Calculated properties

SrSn$_{2}$As$_{2}$ (R$\bar{3}$m) / r2SCAN+rVV10 / calculated band gap E$_{g}$: 0.00 eV
CaZrO$_{3}$ (R$\bar{3}$) / DFT (r2SCAN) / calculated band gap E$_{g}$: 5.39 eV
BaAlH$_{5}$ (Pna2$_{1}$) / DFT (r2SCAN) / calculated band gap E$_{g}$: 3.18 eV
FeSb2O4 (P42/mbc) / r2SCAN+U / calculated band gap E$_{g}$: 1.60 eV
Ba2HoTaO6 (I4/m) / DFT (r2SCAN) (remark: 4f levels left out) / calculated band gap E$_{g}$: 4.08 eV
V$_{2}$O$_{3}$(SeO$_{4}$)$_{2}$ (C2/c) / DFT (r2SCAN) / calculated band gap E$_{g}$: 2.45 eV
NH4FeBr3 (P1) / r2SCAN+U+rVV10 / calculated band gap E$_{g}$: 3.17 eV
Ba(O$_{2}$)$_{2}$ (C2/c) / DFT (r2SCAN) / calculated band gap E$_{g}$: 0.00 eV
BaGdZn$_{3}$GaO$_{7}$ (P6$_{3}$mc) / DFT (r2SCAN) / calculated band gap E$_{g}$: 2.67 eV
SrAg2SnS4 (I222) / DFT (r2SCAN) / calculated band gap E$_{g}$: 0.57 eV
ZnTiN$_{2}$ (I$\bar{4}$2d) / DFT (r2SCAN) / calculated band gap E$_{g}$: 1.99 eV
Nowotny–Juza LiZnN / DFT (r2SCAN) / calculated band gap E$_{g}$: 1.05 eV; vs experiment: band gap = 1.98 eV (photoacoustic spectroscopy)